- As2CoU (P4/nmm): PBEsol formation energy per atom -0.55 eV/atom
- PtS4Se2Ti2 (Cm): PBEsol+DMFT calculated bandgap energy 0.40 eV
- Hf2OSn (Cc): r2SCAN mean Sn-site bond distance (CN = 2) 3.081 Å
- B2Cr (R-3m): rMS-RPBEl formation energy per atom -0.32 eV/atom; vs measured: B2Cr (hexagonal, P6/mmm): formation enthalpy = -125.5 kJ/mol (298 K)
- GeHf2O8Sn (I-4m2), +0.75% [110]/[001] shear strain: vdW-DF2 conduction-band effective mass 0.44 m_0
- Sc4SnSiS2 (I-4m2): PBEsol formation energy per atom -1.27 eV/atom
- InAlAsSb (Pmmn): N12 formation energy per atom 0.04 eV/atom
- TaMoCo6 (I4mm): PBEsol optical reflectivity at a wavelength of 589 nm 68.28 %, refractive index at 589 nm 4.445, 589 nm extinction coefficient 5.138, refractive index at 193 nm 1.037, 193 nm extinction coefficient 2.430
- CaIn5O8 (F-43m): MACE-MPA-0 (machine-learned potential) volume per atom 14.8 Å³ per atom
- C4H9N5 (C2/c), -1.5% equibiaxial strain in (001): rVV10 ΔE vs. the undeformed cell 0.467 meV per atom, average in-plane stress (σxx + σyy)/2 (tensile > 0) -0.621 GPa
- Mg2ZnCdO4 (P1), P1 order: HSE06 strong-absorption onset (α = 10 μm⁻¹) 4.511 eV, optical reflectivity at a wavelength of 589 nm 9.825 %, refractive index at 589 nm 1.913, 589 nm extinction coefficient 0.000, refractive index at 193 nm 2.133, 193 nm extinction coefficient 0.468
- beta-MoB (Cmcm), -1.6% uniaxial strain along [010]: HSE06 volume per atom 10.1 Å³ per atom; vs measured: unstrained MoB (I41/amd): volume = 10.23 Å³/atom (diffraction)
- Ga4IrPtSr2 (Amm2), +0.75% equibiaxial strain in (001): MS-PBEl calculated bandgap energy 0.00 eV
- Ni2In-type SrF2 (P63/mmc), at 6 GPa: HSE06 strong-absorption onset (α = 10 μm⁻¹) 9.841 eV, optical reflectivity at a wavelength of 589 nm 4.299 %, refractive index at 589 nm 1.523, 589 nm extinction coefficient 0.000, refractive index at 193 nm 1.600, 193 nm extinction coefficient 0.000; vs measured: SrF2 (Fm-3m) at ambient pressure: refractive index = 1.438 (at 589 nm, 298 K)
- As2S2Se (R-3m): HSE06+D3(BJ) formation energy per atom -0.09 eV/atom
- MgAgCl3 (P-31m): PET-OMAD-S (machine-learned potential) G_VRH 6.08 GPa, VRH Young's modulus 16.71 GPa, energy relative to the R-3 phase -1.63 meV per atom, Voigt-Reuss-Hill Poisson ratio ν_VRH 0.376